formula  space group  case  expt.  method  remark  result
AgLuTe₂  R3̄m, No. 166  -  -  DFT (PBEsol)  -  formation enthalpy -0.74 eV per atom
AgAu₅In₂  Pmm2, No. 25  -  -  r2SCAN-L  -  density of electronic states g(E) within roughly 0.2 eV on either side of the Fermi level 0.312 states/eV per atom
Sr₂Ta₂O₇  Cmc2₁, No. 36  +1% biaxial strain parallel to (001)  unstrained Sr2Ta2O7 (Cmcm): band gap = 4.6 eV  hybrid DFT (HSE06)  -  computed min. direct gap 4.340 eV
ScAuNiGa  P6₃mc, No. 186  -  -  vdW-DF3-opt2  -  density of electronic states g(E) within roughly 0.2 eV on either side of the Fermi level 0.507 states/eV per atom
Cd3Zn4SSe6  Cm  -  -  PET-OMat-S (machine-learned potential)  without LO-TO splitting  highest-frequency Γ mode without LO–TO splitting 266 cm⁻¹
PbAs  P-3m1  -  -  hybrid DFT (HSE06)  -  computed energy gap 0.00 eV
Na₃ScCl₆  R3̄, No. 148  -  -  DD-RSH-CAM  -  computed min. direct gap 8.316 eV
TiSSe  -  isolated sheet, in-plane uniaxial ε = +4%, ⊥ shortest lattice translation  -  SevenNet-l3i5 (machine-learned potential)  -  frequency of the lowest Γ-point optical mode (negative values denote imaginary frequencies) 98.54 cm⁻¹
LaAu₂CdGa₂  P3̄m1, No. 164  [0001] axis strained uniaxially by +1.5%  -  DFT (PBEsol)  -  average volume per atom 20.7 Å^3/atom
CaLa₅S₈  I4̄, No. 82  -  -  r2SCAN+SOC  -  formation enthalpy -2.50 eV per atom
La3AsS3  P21/m  -  -  DFT (PBEsol)  -  bulk elastic modulus 64 GPa
α-tetrathiafulvalene (C₆H₄S₄)  -  at a pressure of 2 GPa  C6H4S4 (P21/c) at ambient pressure: volume = 13.85 Å³/atom (98 K, diffraction)  r2SCAN+D3(BJ)  -  average volume per atom 12.2 Å^3/atom
ScHf2Fe9  R-3m  +4.5% biaxial strain in the (0001) plane, other dimensions held  -  PBEsol+DMFT  -  highest long-lived on-site d-electron moment in the paramagnetic (PM) phase 1.513 μ_B; maximum equal-time d-shell moment 2.240 μ_B; quasiparticle mass renormalisation 2.833
FeHgO  C2/m, No. 12  ferromagnetic configuration  -  vdW-DF-C09  doubtful: it includes the strain energy of another functional's geometry  formation enthalpy -0.53 eV per atom
Ir7Fe2  P-31m  -  -  PET-OMat-S (machine-learned potential)  not the ground state  C44 147.2 GPa; Poisson's ratio (Hill) 0.021; polycrystalline longitudinal sound velocity 4.260 km/s; speed of sound (shear waves, polycrystal) 2.980 km/s; ΘD (elastic) 400.0 K
ordered WGe₀.₇₅Si₁.₂₅  Cm, No. 8  -  -  DFT (PBEsol)  -  density of electronic states g(E) within roughly 0.4 eV on either side of the Fermi level 0.174 states/eV per atom